ZrIr2SSe5 (Cm), at 1.5 GPa by optPBE-vdW → electronic DOS in a window of about ±0.2 eV centered on the Fermi energy 0.501 states/eV per atom
Ba2SnO4 (Pbam), on the lattice of Ba2PtO4 by r2SCAN meta-GGA → softest optical mode frequency at q = 0 (negative if unstable) 66.60 cm^-1
Ba₂AuO₂F (R3̄m) by optB86b-vdW → electron effective mass 0.76 m0
TaMnFeSn (F-43m) by DFT-LDA → polycrystalline longitudinal sound velocity 5.738 km/s, transverse sound velocity vt of the polycrystalline aggregate 3.160 km/s, elastic Debye temperature θD 439.5 K
AgGaSTe (I2₁2₁2₁) by evGW@r2SCAN → theoretical energy band gap 1.73 eV
ScHfP₂ (P4/mmm) by DFT (PBEsol) → ρ(300 K) 15.3 μΩ-cm
Pd5PtAg2 (P2/m) by DFT (PBEsol) → electronic DOS in a window of about ±0.2 eV centered on the Fermi energy 1.434 states/eV per atom
Al₆ZrSn (Amm2) by DFT (PBEsol) → volume 18.0 Å³/atom
PdAuIn₂ (Fm3̄m) by r2SCAN meta-GGA → formation energy per atom -0.32 eV atom⁻¹
Sr2AgCuS4 (C2/m) by r2SCAN0+SOC → volume 23.9 Å³/atom
TiNb4 (C2/m) by r2SCAN meta-GGA → volume 17.8 Å³/atom
TiC (I4/mmm) by HSEsol → volume 9.8 Å³/atom; vs experimental value: TiC (Fm-3m): volume = 10.13 Å³/atom (diffraction)
MgNiCu (Imma) by PET-OMat-S (machine-learned potential) → Hill shear modulus 51.36 GPa, Young's modulus E in the Hill approximation 133.4 GPa, νH 0.299, polycrystalline longitudinal sound velocity 5.503 km/s, transverse sound velocity vt of the polycrystalline aggregate 2.947 km/s, elastic Debye temperature θD 409.3 K
PtIr₂Cu₃ (P6̄m2), +2.25% biaxial strain in the (0001) plane by optB88-vdW → volume 14.1 Å³/atom
La2In2TeSe3 (Pm) by PET-OMAD-S (machine-learned potential) → softest optical mode frequency at q = 0 (negative if unstable) 39.97 cm^-1
TiPtAl₂ (P4/mmm) by DFT (PBEsol) → product of resistivity and electron mean free path along the c direction 18.20 10⁻¹⁶ Ω m², νH 0.317, polycrystalline longitudinal sound velocity 5.344 km/s, transverse sound velocity vt of the polycrystalline aggregate 2.767 km/s, elastic Debye temperature θD 373.6 K
Mn2RhGe (P4/mmm) by HSE03 → theoretical energy band gap 0.00 eV
ordered Ta₀.₂₅Nb₀.₇₅As₀.₂₅P₀.₇₅ (Pmm2) by DFT (PBEsol) → bulk modulus 200 GPa
HfZrRuZn (I4/mmm) by r2SCAN+SOC → theoretical energy band gap 0.00 eV
Ga₃Al₂N₃P₂ (R3m), on the lattice of Ga3Al2N3As2 by r2SCAN meta-GGA → mean distance to the closest neighbouring atom 2.034 angstrom, average nearest-neighbor distance at the 4-coordinate P site 2.300 angstrom
ordered Nb₀.₅Ta₀.₅Al₃ (P4/mmm) by r2SCAN meta-GGA → D_calc 5.761 g/cm3, mean distance to the closest neighbouring atom 2.711 angstrom, lattice parameter a 3.835 angstrom, unit-cell parameter c 8.541 angstrom, average nearest-neighbor distance at the 12-coordinate Nb site 2.821 angstrom
Pt4SiP (R-3m) by HSE06 hybrid DFT (remark: without LO-TO splitting) → maximum zone-center phonon frequency (no LO-TO splitting) 348 cm^-1
ordered Cs₀.₅Rb₀.₅VN₂ (F4̄3m) by TM → volume 17.9 Å³/atom
WC-type MoN, +2.25% shear strain between [1-100] and [11-20] by PET-MAD-S 1.6 (machine-learned potential) → strain-induced change in total energy 1.909 meV atom⁻¹, shear stress 2.731 GPa
BaPd₂Sn₂ (C2/m), +2.4% uniaxial strain along [100], other dimensions held by r2SCAN meta-GGA (remark: without LO-TO splitting) → maximum zone-center phonon frequency (no LO-TO splitting) 177 cm^-1
FrTl₂NbSe₂S₂ (Fmm2) by r2SCAN meta-GGA → electron effective mass 0.68 m0
Ta₄W (R3̄m) by r2SCAN meta-GGA → electronic DOS in a window of about ±0.2 eV centered on the Fermi energy 1.022 states/eV per atom
CsLiTe (P-6m2) by DFT (PBEsol) → ε(0) 8.1
GaAl₂N₃ (Imm2), at 3 GPa by PET-MAD-S 1.6 (machine-learned potential) → volume 10.6 Å³/atom
LaPt₂Ge₂ (I4/mmm) by DFT-LDA → electronic DOS in a window of about ±0.2 eV centered on the Fermi energy 0.621 states/eV per atom
MgCuF₄ (P2₁/c), on the lattice of MgAgF4 by DFT (PBEsol) (remark: without LO-TO splitting) → maximum zone-center phonon frequency (no LO-TO splitting) 466 cm^-1
Pb₃SnS₄ (R3̄m), at 2 GPa by HSE06 hybrid DFT → theoretical minimum direct band gap 0.381 eV